Computed values

Crystal; Symmetry; Case; Functional; Remark; Result; measured
PdAuSn8; C222; -1.5% biaxial strain in the (001) plane; r2SCAN meta-GGA; doubtful; energy relative to the unstrained cell 4.218 meV/atom; -
trigonal InGa3Al2As6; P3m1; -; GFN1-xTB (tight binding); -; volume 23.3 Å³/atom; -
ZrSe2; Pca21; -; DFT (PBEsol); -; formation energy -1.24 eV/atom; -
hexagonal niobium monocarbide; P-6m2; -; r2SCAN meta-GGA; -; volume 11.6 Å³/atom; NbC (Fm-3m): volume 11.16 Å³/atom (diffraction)
orthorhombic La4AgFeO8; Cmmm; -; PBE+U; -; magnetic moment 0.00 μB/atom; -
tetragonal lutetium nickel borocarbide; I4/mmm; +0.5% biaxial strain in the (110) plane; PET-OMat-S (machine-learned potential); -; volume 10.6 Å³/atom; -
orthorhombic TiRu2NbO8; Cmmm; -; DFT (PBEsol); -; theoretical band gap 0.00 eV; -
trigonal InAsAl2P4; P3m1; -; DFT (PBEsol); -; theoretical band gap 0.00 eV; -
tetragonal CdZnO2; P-4m2; -; DFT-LDA; doubtful: it includes the strain energy of another functional's geometry; formation energy -1.36 eV/atom; -
monoclinic MgZn6O7; C2/m; -; HSE06 hybrid DFT; -; theoretical band gap 2.81 eV; -
RuSe2; Pa-3; -; DFT (PBEsol); without LO-TO splitting; highest zone-center phonon 283 cm-1; -
tetragonal HfMoSe5; I4mm; at 3 GPa; WC; -; density of states within about 0.2 eV of the Fermi level 0.603 states/eV per atom; -
cubic CaMgFeH6; F-43m; +1.5% biaxial strain in the (110) plane, other dimensions held; DFT (PBEsol); -; "mean distance to the nearest neighbour 1.753 Å; shortest distance from Ca to its first shell of neighbours 2.354 Å; longest distance from Ca to its first shell of neighbours 2.388 Å"; -
SiO2; P6222; +0.75% uniaxial strain along [1-100]; r2SCAN meta-GGA; -; "lattice constant a 5.089 Å; lattice constant c 5.523 Å; density 2.426 g/cm³; mean distance to the nearest neighbour 1.609 Å; shortest distance from O to its first shell of neighbours 1.609 Å; longest distance from O to its first shell of neighbours 1.610 Å"; unstrained SiO2 (β-quartz, P6222): a = 5.01, c = 5.47 Å, density 2.53 g/cm³ (high-temperature phase)
Sn3N2P2; Pm; -; DFT (PBE); -; formation energy 0.30 eV/atom; -
IrCu; P-6m2; -2.25% uniaxial strain along [1-100]; DFT (PBE); -; "density of states within about 0.2 eV of the Fermi level 1.163 states/eV per atom; mean Fermi velocity 3.116 10⁵ m/s"; -